{"compound": "MgV₂B₆", "space_group": "P6/mmm", "method": "DFT-r2SCAN", "magnetic moment [μB per atom]": 0.00}
{"compound": "Cu₅O₂(SeO₃)₂Cl₂", "space_group": "P1̄", "method": "r2SCAN+rVV10", "density [g/cm³]": 4.79, "energy above competing phases [meV/atom]": -11, "cohesive energy [eV/atom]": 3.86}
{"compound": "KMnH₃", "space_group": "P6₃/mmc", "method": "DFT-r2SCAN", "largest atomic moment [μB]": 2.94, "magnetisation [T]": 0.61, "size of the spin polarisation at Fermi level [%]": 47, "lead of parallel spins over the best other order [meV per magnetic atom]": 6}
{"compound": "NiSiP₄", "space_group": "P2₁2₁2", "system": "no spin", "method": "DFT-r2SCAN", "formation energy [eV per atom]": -0.28}
{"compound": "TiBe₄Al", "space_group": "F4̄3m", "method": "DFT-r2SCAN", "volume [Å³ per atom]": 10.6}
{"compound": "epsilon-NbN", "space_group": "P63/mmc", "method": "DFT-r2SCAN", "bulk modulus [GPa]": 333, "experiment": "NbN (hexagonal epsilon, P63/mmc): bulk modulus 373 GPa (ceramic, 300 K, ultrasonic measurements)"}
{"compound": "Ga(SO₄)F", "space_group": "Cm", "method": "r2SCAN+rVV10", "strongest Raman line above 50 cm⁻¹ [cm⁻¹]": 1025, "scattering efficiency of the strongest Raman line above 50 cm⁻¹ [10⁻⁹ per cm and steradian]": 39.2, "scattering efficiency of all the Raman lines above 50 cm⁻¹, longitudinal ones aside [10⁻⁹ per cm and steradian]": 164.4, "share of the strongest Raman line in the spectrum's area [%]": 24, "highest vibration at Γ, without the longitudinal shift [cm⁻¹]": 1164}
{"compound": "RbMn₃O₆", "space_group": "Cm", "method": "DFT-r2SCAN", "calculated band gap [eV]": 0.55}